Simulation summary

## wurtzite GaAs (P6$_3$mc), -0.75% axial strain in the [11-20] direction
LDA results
average volume per atom: 22.2 Å3/atom
experiment: unstrained GaAs (F-43m): volume 22.59 Å³/atom (diffraction)

## YSc$_2$AlN$_4$ (Fmmm)
PBEsol results
average volume per atom: 11.4 Å3/atom

## ScY$_2$AlN$_4$ (P-42m)
LDA results
average volume per atom: 14.4 Å3/atom

## Ag$_4$CuNiGe$_2$ (Pmm2)
PBE results
average volume per atom: 16.1 Å3/atom

## MnRuPd$_2$ (Pmmm)
PBE results
remark: not the ground state
average volume per atom: 14.6 Å3/atom

## In$_4$AlGa$_3$P$_6$As$_2$ (Pm), -0.8% isotropic strain within the (001) plane
PBE results
average volume per atom: 24.0 Å3/atom

## Na$_2$La$_2$SbCl$_5$ (I4/mmm)
PBE+D3(BJ) results
average volume per atom: 33.2 Å3/atom

## WSTe (R3m)
optB88-vdW results
average volume per atom: 22.2 Å3/atom

## Ag$_2$Cu$_2$SeTe (P4mm)
PET-OMAD-S (machine-learned potential) results
average volume per atom: 18.1 Å3/atom

## NbVO$_5$ (Cc), +4.5% axial strain in the [001] direction
PBE results
average volume per atom: 12.0 Å3/atom

## W$_2$Mo$_2$S$_7$Se (Cm), +2.4% isotropic strain within the (100) plane
PET-OMat-S+D3(BJ) (machine-learned potential) results
average volume per atom: 18.5 Å3/atom

## GePb$_5$C$_5$Sn (Cm)
PBEsol results
average volume per atom: 19.8 Å3/atom

## GdB$_6$ (Pm-3m)
MACE-MPA-0 (machine-learned potential) results
average volume per atom: 10.0 Å3/atom
experiment: volume 9.93 Å³/atom (diffraction)

## CO$_2$ (P4$_3$2$_1$2)
PBE results
average volume per atom: 7.8 Å3/atom
experiment: CO2 (Pa-3): volume 14.82 Å³/atom (150 K, diffraction)

## NaHF$_2$ (R-3m), -3.6% axial strain in the [0001] direction
PBEsol results
average volume per atom: 12.1 Å3/atom
experiment: unstrained NaHF2 (R-3m): volume 11.98 Å³/atom (diffraction)

## VCuI2F (C2/m), at 6 GPa
SevenNet-l3i5 (machine-learned potential) results
average volume per atom: 21.4 Å3/atom

## In (Fm-3m)
PBEsol results
average volume per atom: 25.4 Å3/atom
experiment: In (I4/mmm): volume 25.49 Å³/atom (diffraction)

## CsCl-type YAg
WC results
average volume per atom: 22.8 Å3/atom
experiment: volume 23.52 Å³/atom (diffraction)

## Mo$_2$SeTe$_3$ (P3m1)
r2SCAN+rVV10 results
average volume per atom: 24.4 Å3/atom

## Pb$_4$MnS$_2$Te$_3$ (C2/m), +2% isotropic strain within the (001) plane
PBEsol results
average volume per atom: 29.1 Å3/atom

## GeSb$_2$S$_4$ (I-4m2), at a pressure of 3 GPa
PBE results
average volume per atom: 22.5 Å3/atom

## NbMoO$_5$ (Amm2), +2% isotropic strain within the (010) plane
PBEsol results
average volume per atom: 13.7 Å3/atom

## Bi5Sb3 (R3m), at 4.5 GPa
MACE-MPA-0 (machine-learned potential) results
average volume per atom: 30.4 Å3/atom

## Ga$_2$O$_3$ (R3m)
optB88-vdW results
average volume per atom: 10.7 Å3/atom
experiment: Ga2O3 (C2/m): volume 10.44 Å³/atom (273 K, diffraction)